Simulation summary

- Pb7Sn3 in C2/m, #12: LDA (VWN) electronic DOS in a window of about ±0.2 eV centered on the Fermi energy 0.495 states/eV per atom
- BaN2 in I4/mmm, #139: DFT-LDA volume 17.4 Å³/atom; vs lab value: BaN2 (C2/c): volume 18.37 Å³/atom (295 K, diffraction)
- Lu2NS in R3m: PET-OMat-S (machine-learned potential) (remark: without LO-TO splitting) highest-frequency Γ mode without LO–TO splitting 397 cm^-1
- Al5P3As2 in R3m, +2.4% biaxial strain in the (0001) plane: DFT (PBEsol) (remark: without LO-TO splitting) highest-frequency Γ mode without LO–TO splitting 448 cm^-1
- La4Lu2O9 in P3m1, #156: PET-OMAD-S (machine-learned potential) (remark: doubtful: it relaxed to a cell whose proportions differ from the given one's by over 8%) elastic tensor component C44 127.6 GPa, ν (Hill average) 0.189, longitudinal acoustic velocity (polycrystalline average) 6.172 km s⁻¹, polycrystalline shear wave velocity 3.824 km s⁻¹, θ_D from elastic constants 510.4 K
- SnPbSi6 in P-42m, #111: HSE06 hybrid DFT computed energy gap 0.34 eV
- ordered Mo0.5W0.5V2 in F-43m, #216: MACE-MPA-0 (machine-learned potential) volume 14.3 Å³/atom
- Ir5Pt in Cmmm, #65: r2SCAN meta-GGA (remark: without LO-TO splitting) highest-frequency Γ mode without LO–TO splitting 196 cm^-1
- BaZn2N2 in P-3m1, #164: PET-OMAD-S (machine-learned potential) volume 14.4 Å³/atom
- Zr in Fm-3m: PET-OMAD-S (machine-learned potential) elastic tensor component C11 77.03 GPa, elastic tensor component C12 82.62 GPa, elastic tensor component C44 31.80 GPa
- CsRbMg2As2 in P4mm: r2SCAN meta-GGA volume 30.0 Å³/atom
- ordered In0.6Al0.4P0.4Sb0.6 in R3m, #160, uniaxial [1-100] strain of -1.5%: r2SCAN meta-GGA average transverse strain 0.425 %
- GaBNAs in P-6m2: rev-vdW-DF2 ΔE_f 0.16 eV atom⁻¹
- Nb4Ti3Mo2 in P-3m1, #164: PET-OMAD-S (machine-learned potential) (remark: without LO-TO splitting) highest-frequency Γ mode without LO–TO splitting 247 cm^-1
- Na3Nb2BiO9 in P-3m1: vdW-DF3-opt1 volume 12.9 Å³/atom
- Ba2PbSnSe3S in Pm, #6: HSE06 hybrid DFT (remark: without LO-TO splitting) highest-frequency Γ mode without LO–TO splitting 195 cm^-1
- YCoBN in P4/nmm, #129: HSE06 hybrid DFT computed energy gap 0.00 eV
- Sr3PbO4 in Amm2, +4.5% biaxial strain in the (100) plane, other dimensions held: HISS computed energy gap 3.29 eV
- Y2MnV3Al4C2 in Fmmm: MACE-MPA-0 (machine-learned potential) (remark: not the ground state) ΔE_f -0.34 eV atom⁻¹
- Ti3Ir2PdGaAl2 in Amm2, #38: HSE06 hybrid DFT volume 15.1 Å³/atom
- AlB3N3As in R3m, #160: MACE-MPA-0 (machine-learned potential) lowest optical phonon frequency at Γ (imaginary shown as negative) 123.1 cm^-1
- ordered Hf0.5Ti0.5Se2 in C2/m, #12: r2SCAN+D3(BJ) max. Γ phonon freq. (computed cell) 296.1 cm^-1
- HfZr2S3Se3 in P3m1, on the lattice of TiZr2S3Se3: r2SCAN+rVV10 lowest optical phonon frequency at Γ (imaginary shown as negative) 23.30 cm^-1
- GaB4N4Sb in Imm2, #44: r2SCAN meta-GGA ΔE_f -0.21 eV atom⁻¹